rev-vdW-DF2 run on monoclinic WVTe₄ (#8) finished: theoretical energy band gap = 0.00 eV
HSE06 hybrid DFT run on tetragonal CuPN₂ (#122), uniaxially strained by -0.8% along [001] finished: average volume per atom = 9.6 Å³/atom
MACE-MPA-0 (machine-learned potential) run on trigonal InAl₅As₃P₃ (#156) finished: enthalpy of formation = -0.48 eV/atom
r2SCAN+D3(BJ) run on monoclinic HfZr₂S₃Te₃ (#8) finished: density of states N(E) averaged over approximately EF ± 0.2 eV = 0.152 states/eV per atom
rVV10+SOC run on monoclinic TiV₂SnS₈ (#10) finished: net magnetic moment μ = 0.15 μB/atom
mBJ run on rhombohedral Ge₂AlTaO₆ (#148) finished: theoretical energy band gap = 2.78 eV
GGA-PBEsol run on orthorhombic CsRbZnH₄ (#63) finished: enthalpy of formation = -0.14 eV/atom
r2SCAN+rVV10 run on W2MoSiC4 (P3m1) finished: density of states N(E) averaged over approximately EF ± 0.4 eV = 0.489 states/eV per atom
WC run on tetragonal BaLaFeNbO₆ (#82) finished: enthalpy of formation = -2.70 eV/atom
r2SCAN meta-GGA run on hexagonal lithium aluminate (#194) finished: average volume per atom = 9.7 Å³/atom; vs observed: LiAlO2 (P41212): volume = 10.43 Å³/atom (345 K, diffraction)
rVV10 run on triclinic C₁₄H₄Te₁₂ (#2) finished: enthalpy of formation = 0.62 eV/atom
MACE-MPA-0 (machine-learned potential) run on BaRhWO6 (P312) finished: Hill-averaged shear modulus GH = 29.26 GPa, modulus of elasticity (Hill average) = 77.57 GPa, c11 = 137.2 GPa, c12 = 69.34 GPa, c13 = 43.63 GPa, c33 = 97.97 GPa